Calculated properties

[r²SCAN] TlICl6 (space group No. 166): atomic volume = 33 Å³ per atom
[r2SCAN+rVV10] C6H2F4O2 (space group No. 14), at 1 GPa: calculated smallest valence-to-conduction band gap at the same k-point = 3.282 eV
[rVV10] C6H6N4O2 (space group P-1), at 2 GPa: calculated Eg = 2.3 eV
[PET-OMat-S (machine-learned potential)] Mo3Au5 (space group No. 65): atomic volume = 17 Å³ per atom
[PBEsol] BeSe2 (space group No. 205), at 2 GPa: calculated smallest valence-to-conduction band gap at the same k-point = 0.468 eV
[CHGNet 0.3.0 (machine-learned potential)] TiHf2VO8 (space group No. 21), -1% biaxial strain in the (100) plane: strain-induced change in total energy = 1.211 meV atom⁻¹, avg. in-plane stress (+ = tension) = -1.448 GPa
[r²SCAN] Ti2Ir2Co2MgGa (space group No. 115): isotropic aggregate VS = 2.814 km/s, θD from the mean sound velocity = 390.9 K
[MN12-SX] YRu (space group Pm-3m), -1.5% uniaxial strain along [111]: calculated Eg = 0.0 eV
[HSE06] Al6NP4As (space group P3m1): electron effective mass m* = 0.27 m_0
[HSE06] Pb2CdSn3S6 (space group No. 12), -1% uniaxial strain along [100]: calculated smallest valence-to-conduction band gap at the same k-point = 0.764 eV
[SevenNet-l3i5 (machine-learned potential)] Hf3CrN4 (space group R-3m): formation energy from the elements = -1.4 eV atom⁻¹
[r²SCAN] AgCo2Cu2Al5 (space group C2/m): atomic volume = 14 Å³ per atom
[PBEsol] Mn2Pt3Zn (space group No. 164) (remark: not the ground state): calculated Eg = 0.0 eV
[r²SCAN] PbMg5Se6 (space group No. 12) (remark: without LO-TO splitting): highest optical phonon frequency at Γ = 292 cm⁻¹
[r²SCAN] CuNiAl12 (space group No. 148), -1.5% uniaxial strain along [11-20]: atomic volume = 15 Å³ per atom
[rev-vdW-DF2] HfSn2S6 (space group No. 162): atomic volume = 23 Å³ per atom
[LDA] Ti2CoCu (space group No. 139): calculated Eg = 0.0 eV
[PBEsol] UWB4 (space group No. 65), +3% biaxial strain in the (001) plane, other dimensions held: D(E) averaged from about 0.4 eV below to about 0.4 eV above EF = 0.913 states/eV per atom, spin polarization near the Fermi level = 24.56 %, strain-induced change in total energy = 33.78 meV atom⁻¹, avg. in-plane stress (+ = tension) = 16.63 GPa
[r2SCAN+D3(BJ)] HfTaTeSSe2 (space group No. 12), -1.6% biaxial strain in the (010) plane: atomic volume = 24 Å³ per atom
[MACE-MPA-0 (machine-learned potential)] tetragonal CaTiO3, -0.75% uniaxial strain along [110]: strain-induced change in total energy = 0.524 meV atom⁻¹, uniaxial normal stress (compression negative) = -1.955 GPa
[PBE] Lu3Fe4Ge4 (space group No. 71): atomic volume = 17 Å³ per atom
[PET-OMat-S (machine-learned potential)] Mg2Hg3SSe4 (space group No. 160): bulk modulus K = 43 GPa
[PET-OMat-S (machine-learned potential)] Ga7P6Sb (space group No. 160) (remark: without LO-TO splitting): highest optical phonon frequency at Γ = 367 cm⁻¹
[PET-OMat-S+D3(BJ) (machine-learned potential)] C7H12Cl6N6O6 (space group No. 5), at 1 GPa (remark: without LO-TO splitting): highest optical phonon frequency at Γ = 3673 cm⁻¹
[HSE06+D3] CH6N4O4 (space group No. 14), at 6 GPa: calculated smallest valence-to-conduction band gap at the same k-point = 3.306 eV
[PBEsol] LaSi4C4 (space group P-6m2): formation energy from the elements = 0.3 eV atom⁻¹
[r2SCAN+SOC] Hf3Nb3Pt2 (space group No. 25): atomic volume = 18 Å³ per atom
[r²SCAN] Ca2RuO4 (space group Cmce), at 16 GPa: atomic volume = 11 Å³ per atom [experiment: Ca2RuO4 (Pbca) at ambient pressure: volume 12.69 Å³/atom (diffraction)]
[MACE-MPA-0 (machine-learned potential)] Y2Sc2O (space group No. 123): atomic volume = 22 Å³ per atom
[LDA] Ga2PAs (space group Cm), +3% biaxial strain in the (010) plane, other dimensions held: strain-induced change in total energy = 22.12 meV atom⁻¹, avg. in-plane stress (+ = tension) = 5.263 GPa
[LDA] Bi2Se3 (space group No. 166), at 2 GPa: D(E) averaged from about 0.2 eV below to about 0.2 eV above EF = 0.261 states/eV per atom
[PET-MAD-S 1.6 (machine-learned potential)] Sc3SbIn2F14 (space group Imm2): atomic volume = 15 Å³ per atom